First-principles data

Formula	Symmetry	Functional	Compression modulus [GPa]	measured
orthorhombic Sn3In8Sr3	No. 71	r2SCAN+rVV10	44	-
rhombohedral SnIn2ZnO6	No. 146	r2SCAN meta-GGA	166	-
triclinic Li5Cu6P8O28	No. 2	r2SCAN+U	82	-
monoclinic AlPSe2S2	No. 5	r2SCAN+rVV10	16	-
rhombohedral Gd2H4S	No. 166	r2SCAN+rVV10	90	-
Cd3Ru2O9	P-1	r2SCAN meta-GGA	75	-
orthorhombic Ga4PdRu3	No. 47	r2SCAN+rVV10	217	-
cubic MgCa3Se4	No. 221	r2SCAN+rVV10	56	-
orthorhombic Sn2MgLi6	No. 58	r2SCAN meta-GGA	31	-
monoclinic SnY2Te4	No. 12	r2SCAN+rVV10	35	-
rhombohedral AlSiTe	No. 166	r2SCAN meta-GGA	24	-
orthorhombic Hf3O3N2	No. 63	r2SCAN+rVV10	198	-
trigonal Y2O2S	-	r2SCAN meta-GGA	127	-
cubic TaTi7C8	No. 225	r2SCAN meta-GGA	274	-
xenotime HoPO4	-	r2SCAN+rVV10	166	bulk modulus = 152 GPa (zircon, single crystal, 300 K, high-pressure single-crystal XRD)
orthorhombic FeMn3	No. 71	r2SCAN meta-GGA	91	-